Computed values

At the PBEsol level, orthorhombic GaInAsP in Pmn2₁ shows a calculated smallest direct gap of 0.466 eV.

When unstrained MgTe (phase not stated) is measured, the band gap is 3.5 eV (approximate value). According to LDA, rock-salt MgTe (uniaxial [111] strain of -1%) has a calculated band gap of 0.30 eV.

At the WC level, cubic RuMoV₂ in Fm-3m (under 6 GPa) (remark: doubtful) shows a Fermi-surface average of v_F of 3.175 10⁵ m/s.

At the PBE+D3(BJ) level, trigonal ordered SnS₁.₇₅Se₀.₂₅ in P3m1 shows a calculated band gap of 0.76 eV.

According to PBEsol, tetragonal NaSb in P4/mmm (with the lattice vectors of NaBi) has a D(E) averaged from about 0.2 eV below to about 0.2 eV above E_F of 0.372 states/eV per atom and a Fermi-surface average of v_F of 10.75 10⁵ m/s.

At the PBE level, cubic Co₂Si in Fm-3m (opposite spins on successive (001) layers) (remark: doubtful) shows a D(E) averaged from about 0.4 eV below to about 0.4 eV above E_F of 1.288 states/eV per atom.

At the PET-MAD-S 1.6 (machine-learned potential) level, cubic HgMoTa₂ in Fm-3m shows a lowest zone-centre optic mode frequency (negative when imaginary) of 117.1 cm^-1.

At the PBE+U level, LiBa5V4O15 in P1 shows a cell volume per atom of 13.7 A^3/atom.

According to PBE0@PBE, SnPtS4 in P2/m has a calculated band gap of 1.94 eV.

At the PET-OMat-S (machine-learned potential) level, tetragonal PtCo₂Fe₃ in P4/mmm shows a K_0 of 189 GPa.

According to PBE, GeZrO3 in Amm2 (on the lattice of GeSnO3) has a directional harmonic mean hole mass ⟨1/m_h*⟩⁻¹ of 0.785 mₑ.

In experiments on CuZn (Pm-3m), the volume is 12.77 Å³/atom (diffraction). According to PBEsol, beta-brass (CuZn) has a cell volume per atom of 12.4 A^3/atom.

At the PBEsol level, orthorhombic Ti₂SrBaO₆ in Pmm2 (+2.25% strain along [100], no Poisson relaxation) (remark: doubtful) shows a directional harmonic mean hole mass ⟨1/m_h*⟩⁻¹ of 1.152 mₑ.

At the PBE+D3(BJ) level, NbW3SSe7 in P3m1 (+2% uniaxial strain along [1-100], other dimensions held) shows a calculated band gap of 0.00 eV.

According to PBE+U, monoclinic FeKRbF₅ in C2/m has a formation energy of -2.92 eV per atom.

According to r2SCAN, Mg4CBr4 in I4/mmm (at 6 GPa) has a conduction-band effective mass of 0.19 mₑ.